Computed values

1. wurtzite GaAs (P6$_{3}$mc, #186): AM05 elastic constant C33 148.3 GPa, elastic constant C44 34.71 GPa, Poisson's ratio (Hill average) 0.237, Vickers hardness (empirical estimate) 6.363 GPa, longitudinal speed of sound in a polycrystal 4.872 km/s, transverse speed of sound in a polycrystal 2.859 km/s [lab value: GaAs (F-43m): Poisson's ratio 0.24, longitudinal speed of sound 5.24 km/s, transverse speed of sound 3.35 km/s (300 K); GaAs (phase not stated): Knoop hardness 750 kgf/mm² (single crystal, 25 g indentation load)]
2. TiSe$_{2}$ (P$\bar{3}$m1, #164), in the HfSe$_{2}$ lattice: PBE+D3(BJ) elastic constant C33 11.17 GPa, elastic constant C44 8.61 GPa [lab value: unstrained TiSe2 (trigonal, P-3m1): C33 39 GPa (single crystal, inelastic neutron scattering), C44 14.3 GPa (single crystal, inelastic neutron scattering)]
3. ZnSe (P6$_{3}$mc, #186), in the MnSe lattice: PBE elastic constant C33 80.29 GPa, elastic constant C44 21.52 GPa, Poisson's ratio (Hill average) 0.214, longitudinal speed of sound in a polycrystal 3.806 km/s, transverse speed of sound in a polycrystal 2.295 km/s, elastic Debye temperature 254.4 K [lab value: unstrained ZnSe (F-43m): Poisson's ratio 0.28 (polycrystal, CVD), longitudinal speed of sound 4.27 km/s (298 K), transverse speed of sound 2.46 km/s, Debye temperature 276 K]
4. TiHf$_{2}$SiO$_{8}$ (I$\bar{4}$m2, #119): PBEsol elastic constant C33 441.9 GPa, elastic constant C44 58.72 GPa, Poisson's ratio (Hill average) 0.338, longitudinal speed of sound in a polycrystal 6.884 km/s, transverse speed of sound in a polycrystal 3.404 km/s, elastic Debye temperature 505.3 K
5. SrAs$_{2}$O$_{6}$ (P$\bar{3}$1m, #162): vdW-DF elastic constant C33 129.2 GPa, elastic constant C44 42.21 GPa, Poisson's ratio (Hill average) 0.275, longitudinal speed of sound in a polycrystal 6.143 km/s, transverse speed of sound in a polycrystal 3.424 km/s, elastic Debye temperature 474.8 K
6. Ag$_{2}$KPS$_{4}$ (I$\bar{4}$2m, #121): PBE elastic constant C33 33.20 GPa, elastic constant C44 16.76 GPa, Poisson's ratio (Hill average) 0.342, longitudinal speed of sound in a polycrystal 3.846 km/s, transverse speed of sound in a polycrystal 1.884 km/s, elastic Debye temperature 220.2 K
7. wurtzite ZnS (P63mc): PBEsol elastic constant C33 150.2 GPa, elastic constant C44 28.51 GPa, Poisson's ratio (Hill average) 0.311, longitudinal speed of sound in a polycrystal 5.433 km/s, transverse speed of sound in a polycrystal 2.845 km/s, elastic Debye temperature 353.5 K [lab value: C33 140.8 GPa, C44 29 GPa (single crystal, ultrasonic), Poisson's ratio 0.31 (single crystal); ZnS (phase not stated): Debye temperature 315 K (calorimetric, limit T to 0 K); ZnS (sphalerite, F-43m): longitudinal speed of sound 5.38 km/s (isotropic polycrystal average), transverse speed of sound 2.56 km/s]
8. AlB$_{2}$As$_{3}$ (P3m1, #156): r2SCAN elastic constant C33 272.6 GPa, elastic constant C44 68.76 GPa, Poisson's ratio (Hill average) 0.195, Vickers hardness (empirical estimate) 12.21 GPa, longitudinal speed of sound in a polycrystal 6.848 km/s, transverse speed of sound in a polycrystal 4.218 km/s
9. InScN$_{2}$ (P4/mmm, #123): PBEsol elastic constant C33 310.7 GPa, elastic constant C44 129.2 GPa
10. Ru$_{3}$FeLa$_{4}$Si$_{4}$ (I$\bar{4}$2m, #121): PBEsol elastic constant C33 80.68 GPa, elastic constant C44 22.20 GPa
11. Sc$_{4}$AlN$_{5}$ (I4/m, #87): PBEsol elastic constant C33 408.3 GPa, elastic constant C44 176.1 GPa, Poisson's ratio (Hill average) 0.202, longitudinal speed of sound in a polycrystal 10.02 km/s, transverse speed of sound in a polycrystal 6.120 km/s, elastic Debye temperature 914.6 K
12. Zn$_{2}$SSe (P4/mmm, #123): PBEsol elastic constant C33 144.4 GPa, elastic constant C44 46.21 GPa
13. GeSi$_{3}$ (P$\bar{4}$m2, #115): r2SCAN elastic constant C33 158.0 GPa, elastic constant C44 79.11 GPa
14. La2Ag4CaCd (P4/mmm): PBE elastic constant C33 67.13 GPa, elastic constant C44 13.46 GPa, Poisson's ratio (Hill average) 0.382, longitudinal speed of sound in a polycrystal 3.127 km/s, transverse speed of sound in a polycrystal 1.367 km/s, elastic Debye temperature 156.5 K
15. Rb2PtC2 (P-3m1): r2SCAN elastic constant C33 315.5 GPa, elastic constant C44 5.62 GPa, Poisson's ratio (Hill average) 0.306
16. HgNO3 (R3m): PBEsol elastic constant C33 27.08 GPa, elastic constant C44 3.41 GPa, Poisson's ratio (Hill average) 0.410, longitudinal speed of sound in a polycrystal 2.401 km/s, transverse speed of sound in a polycrystal 0.937 km/s, elastic Debye temperature 132.1 K